Simulation summary

PBEsol+DMFT predicts that Sc4Nb4Sn3Ge [I4mm] has a max. long-lived d moment (PM state) of 0.080 μ_B, a largest unscreened (instantaneous) d-shell local moment of 1.737 μ_B and a ratio of the quasiparticle effective mass to the band mass of 1.040. HISS gives Nb2TiSnS8 [P-1] (remark: doubtful: it includes the strain energy of another functional's geometry) a formation energy referenced to the C2/m phases of NbSnS4 and NbTiS4 of 31.19 meV/atom. GGA-PBEsol predicts that CaVO2 [R-3m] (remark: not the ground state) has a min. optical phonon freq. at Γ (imag. as negative) of 216.1 cm⁻¹. vdW-DF3-opt2 predicts that CsRbAgSb [Ama2] has a formation energy per atom of -0.4 eV/atom. GGA-PBEsol gives ThSi2-type YSi2 ((110)-plane biaxial strain: +3%) a volume per atom of 20 Å³/atom. In experiments on unstrained YSi2 (P6/mmm), the volume is 17.53 Å³/atom (diffraction). HSE predicts that scheelite-type ScVO4 [I4_1/a] has a calculated energy band gap of 3.9 eV. Experimentally, ScVO4 (I41/amd) has an optical gap of 3.49 eV (77 K, lowest band of the luminescence excitation spectrum). GGA-PBEsol gives CoWP2 [P63/mmc] a formation energy per atom of -0.6 eV/atom. HSE gives CrB-type YGe (-1.2% axial strain in the [100] direction) a calculated energy band gap of 0.0 eV. Experiment gives unstrained YGe (Cmcm) a band gap of 0 eV (metallic, no gap). MS0 gives antiperovskite Cr3GaN a formation energy per atom of 0.0 eV/atom. DFT-LDA gives Sr2P2O7 [C2/m] (remark: doubtful: it includes the strain energy of another functional's geometry) a formation energy per atom of -3.1 eV/atom. r²SCAN predicts that Zr2CB [P4mm] has a basal-plane ρe-ph at 300 K of 9.967 μΩ-cm, a phonon-induced electrical resistivity in the c direction at 300 K of 27.25 μΩ-cm, a λep of 0.322 and an electron MFP at 300 K of 11.17 nm. r²SCAN gives La2NiCu [Amm2] a volume per atom of 24 Å³/atom. GGA-PBEsol predicts that SrPtZnAl2 [I4mm] has a min. optical phonon freq. at Γ (imag. as negative) of 91.68 cm⁻¹, a basal-plane ρe-ph at 300 K of 16.14 μΩ-cm, a phonon-induced electrical resistivity in the c direction at 300 K of 28.92 μΩ-cm, a λep of 0.549 and an electron MFP at 300 K of 6.655 nm. HSE predicts that ordered In0.8Al0.2N [R3m] has a calculated Eg^dir of 0.982 eV and a directionally averaged hole effective mass (harmonic mean) of 0.277 m_0. HSE gives Mg6Ga2N [Fm-3m] a mean density of states in a window of roughly ±0.4 eV centred on EF of 0.348 states/eV per atom and an ω_max(Γ) of the simulation cell of 486.9 cm⁻¹. r²SCAN predicts that alpha-Sr2VO4 [I4/mmm] (+2.4% biaxial strain in the (100) plane, other dimensions held) has a calculated energy band gap of 0.0 eV. As measured, Sr2VO4 (I4/mmm) has a band gap of 0.2 eV (film, optical conductivity).